YGeTe₃ (space group C2/m) / r2SCAN+rVV10 / magnetic moment per atom: 0.00 μ_B/atom
DyHf₄Ru₅ (space group R3̄m) / r²SCAN (remark: 27% if the elements aren't told apart) / proportion of the equilibrium particle surface occupied by the dominant facet type: 16 %
Zr₄CN₃ (space group R3̄m) / r²SCAN / formation energy per atom: -1.73 eV per atom
PbY₂O₂ (space group I4/mmm) / r²SCAN / K_0: 66 GPa
TiTa₂C₃(103) surface (space group Immm) / PET-MAD, on structures that it relaxed and DFT didn't (remark: on (103), with the saddle 0.10 eV below the gas) / dissociative adsorption barrier of gas-phase H₂O (MLIP, on MLIP-relaxed structures): 0.00 eV
ordered ZnGeAs₀.₅P₁.₅ (space group C2) / r²SCAN / V/N: 20.5 A^3/atom
CaHfTeO₆ (space group P312) / r²SCAN / shear modulus of elasticity: 52 GPa / Young's modulus: 134 GPa
CoB (space group Cmcm), no spin / r²SCAN / V/N: 7.6 A^3/atom [observed: CoB (Pnma): volume = 7.86 Å³/atom (diffraction)]
Mg4CdTe5 (space group I-4) / r²SCAN / shear modulus of elasticity: 14 GPa / Young's modulus: 37 GPa
Hf4CN4 (space group I4/m), (001) surface / r²SCAN / ionization energy: 3.50 eV
FeCo₄Al (space group P3m1) / r²SCAN / magnetic moment per atom: 1.61 μ_B/atom
Pb₃Te₂Se (space group P3̄m1) / r2SCAN+rVV10 / mass per unit volume: 8.19 g/cm³ / energy relative to the most stable decomposition products: 6 meV per atom / E_coh: 3.38 eV per atom
Ga4TiO8 (space group C2/m), (20-1) surface / r²SCAN / ionization energy: 8.17 eV
Ti3Pt7 (space group C2/m), (310) surface / r²SCAN / surface formation energy: 2.04 J/m2
ordered Ba₀.₅Ca₀.₅MgPF (space group P4/nmm) / r2SCAN+U ΔSCF, scaled to measurement / estimated E_abs (Ce³⁺, lowest 4f→5d): 2.66 eV
Bi₄SiSe₇ (space group P3̄m1), As interstitial defect / a hydrogen-like model (on r2SCAN+rVV10's band mass) (remark: a hydrogen-like estimate) / position of the defect's donor level below E_CBM: 0.00 eV
Pr₃Sn(211) surface (space group Pm3̄m) / r²SCAN / work function: 2.96 eV
BaSnS₂ (space group P2₁/c) / r2SCAN+rVV10 / formation energy per atom: -1.53 eV per atom
ordered Mg₀.₂Cd₀.₈O (space group R3̄m) / r²SCAN / formation energy per atom: -1.56 eV per atom
SrRhTeO₆ (space group P312) / r²SCAN / V/N: 14.1 A^3/atom
Ti3W13 (space group Amm2), (001) surface / r²SCAN / surface formation energy: 3.20 J/m2
CuGeON (space group Pmc2₁) / r2SCANh / V/N: 13.1 A^3/atom
Ba₈Sr₇RuO₂(O₂)₁₅ (space group P1) / r²SCAN / shear modulus of elasticity: 27 GPa / Young's modulus: 71 GPa
Hf3ZrN (space group Cm) / r2SCAN+rVV10 / V/N: 18.6 A^3/atom
BaUO₄ (space group Pbcm) / r²SCAN / elongation of the equilibrium crystal shape: 1.05 / equilibrium morphology flatness: 1.08 / proportion of the equilibrium particle surface occupied by the dominant facet type: 53 % / ⟨γ⟩_Wulff: 0.80 J/m2 / energy of formation for a particle 5 nanometres in size: -3.333 eV per atom / equilibrium crystal shape (ECS) sphericity Ψ: 0.88
AlB2-type TiB2 (space group P6/mmm), dilute W solute / r²SCAN / dilute heat of solution of W: -1.06 eV / ΔH_sol(W) at saturation: 0.05 eV / ΔV_rel(W): -0.2 Å³
CaCu₅(202̄1) surface (space group P6/mmm) / r²SCAN / work function: 3.61 eV
Ta₃Al₂C (space group P4₁32), P interstitial defect / r²SCAN (remark: with the framework broken) / P–host binding energy for a single guest atom: -4.33 eV
Mn₂FeCoP₂ (space group Pmc2₁) / r²SCAN / mass per unit volume: 6.79 g/cm³ / energy relative to the most stable decomposition products: 12 meV per atom / E_coh: 4.35 eV per atom / electronic density of states at the Fermi level N(E_F): 0.44 per eV per atom
TmPtCuSi₂ (space group P4/nmm) / r²SCAN / K_0: 147 GPa
Ba₂Ge₂Se₅ (space group Pnma) / r2SCANh / formation energy per atom: -1.34 eV per atom
BaAs₂ (space group Pc), H interstitial defect / the study of a defect (r2SCAN, against HSE06's band edges) / formation energy of the defect with the Fermi level at mid-gap, under growth conditions that favour it: 1.18 eV